Crystal	Space group	System	Theory	Result	experiment
half-Heusler TiPtGe	F-43m	+2% uniaxial strain along [001]	DFT-r2SCAN	lowest zone-centre optic mode frequency (negative when imaginary) 191.7 cm^-1	-
PtHgF6	R-3	-	DFT-PBEsol	lowest zone-centre optic mode frequency (negative when imaginary) 99.46 cm^-1; mean clamped-ion dielectric constant 3.826; n_avg (long-wavelength limit, mean over directions) 1.956; optical anisotropy Δn (ne − no) 0.090	-
Mn2Ge3S2Se3	R3m	at 0.5 GPa	DFT-PBEsol	lowest zone-centre optic mode frequency (negative when imaginary) 35.81 cm^-1	-
Sn₃PO₄F₃	R3	-	DFT-PBEsol	lowest zone-centre optic mode frequency (negative when imaginary) 63.87 cm^-1; mean clamped-ion dielectric constant 3.676; n_avg (long-wavelength limit, mean over directions) 1.917; optical anisotropy Δn (ne − no) 0.000	size of the birefringence = 0.027 (at 546 nm, polarizing microscope with Berek compensator)
Ag₂ZnGeS₄	I4̄2m	-	DFT-PBEsol	lowest zone-centre optic mode frequency (negative when imaginary) 48.77 cm^-1	-
BaRuAs	P4/nmm	+2% biaxial (001) strain at constant perpendicular cell length	DFT-r2SCAN	lowest zone-centre optic mode frequency (negative when imaginary) 61.17 cm^-1	-
Ba₂HfTiRh₂As₄	C222	constrained to the Ba₂HfTiRh₂P₄ lattice	PET-OMAD-S (machine-learned potential)	lowest zone-centre optic mode frequency (negative when imaginary) 76.70 cm^-1	-
hexagonal graphite (C)	-	-	DFT (LDA)	lowest zone-centre optic mode frequency (negative when imaginary) 45.39 cm^-1	-